{"compound": "rhombohedral Ga2O6SnZn", "space_group": "R3", "method": "r2SCAN", "reciprocal of the direction-averaged inverse hole effective mass [mₑ]": 1.977}
{"compound": "Be2Zn5Se2Te5", "space_group": "R3m", "method": "PET-OMat-S (machine-learned potential)", "volume [Å³/atom]": 25.9}
{"compound": "orthorhombic O4TiV", "space_group": "Pmc21", "system": "constrained to the NbVO4 lattice", "method": "HSEsol", "max. atomic spin moment ms [Bohr magnetons]": 0.835}
{"compound": "trigonal AlRe8Ti3", "space_group": "P3m1", "method": "r2SCAN", "remark": "doubtful: the average over energy may be far from the value at the Fermi level itself, and can even change the other way", "DOS within ~0.4 eV of EF [states/eV per atom]": 0.755}
{"compound": "monoclinic CaFS", "space_group": "C2/m", "method": "HSE06", "density [g/cm3]": 2.655, "mean nearest-neighbour (NN) spacing [Å]": 2.204, "unit-cell parameter a [Å]": 6.691, "lattice constant b [Å]": 4.428, "c [Å]": 7.720, "cell angle beta (conventional cell) [degrees]": 94.72}
{"compound": "BiIO", "system": "ultrathin sheet", "method": "PBEsol", "ionization energy [eV]": 6.29}
{"compound": "scheelite LuO4V", "system": "+1.6% strain applied along the [100] axis", "method": "HSE06", "calculated bandgap energy [eV]": 4.07, "experiment": "unstrained LuO4V (I41/amd): band gap 3.76 eV (optical absorption)"}
{"compound": "rhombohedral Hg5MgS6", "space_group": "R32", "system": "constrained to the MgHg5Se6 lattice", "method": "HSE06", "calculated Eg^dir [eV]": 0.647}
{"compound": "orthorhombic La3MgS", "space_group": "Pmmm", "method": "MS0", "ΔEf [eV per atom]": -0.79}
{"compound": "triclinic Co2Cu4Ni", "space_group": "P1", "method": "EAM (force field)", "softest optical mode frequency at q = 0 (negative if unstable) [cm-1]": 149.1}
{"compound": "tetragonal Ag2Pb2Y", "space_group": "I4/mmm", "method": "HSE06", "DOS within ~0.2 eV of EF [states/eV per atom]": 0.261}
{"compound": "hexagonal AuBi2Zr6", "space_group": "P-62m", "method": "SevenNet-0 (machine-learned potential)", "Voigt–Reuss–Hill shear modulus [GPa]": 13.09, "polycrystalline Young's modulus (Hill) [GPa]": 37.54, "elastic constant C11 [GPa]": 112.7, "elastic constant C12 [GPa]": 95.19, "elastic constant C13 [GPa]": 83.54, "elastic constant C33 [GPa]": 107.3}
{"compound": "tetragonal AuK5O2Pt", "space_group": "P4/mmm", "method": "PBEsol", "bulk modulus [GPa]": 24}
{"compound": "tetragonal CoFeSc4", "space_group": "P4/mmm", "method": "optPBE-vdW", "DOS within ~0.2 eV of EF [states/eV per atom]": 0.655, "spin polarization near EF [%]": 11.71, "max. atomic spin moment ms [Bohr magnetons]": 0.768}
{"compound": "tetragonal GeNiPrRhSb", "space_group": "P4/nmm", "system": "constrained to the PrRhNiSnSb lattice", "method": "PBEsol+DMFT", "max. long-lived d moment (PM state) [Bohr magnetons]": 0.107, "max. instantaneous d moment [Bohr magnetons]": 1.189, "quasiparticle mass enhancement": 1.147}
{"compound": "orthorhombic HfNb4Ta3", "space_group": "Cmmm", "method": "MS-PBEl", "remark": "doubtful: it includes the strain energy of another functional's geometry", "ΔEf [eV per atom]": 0.04}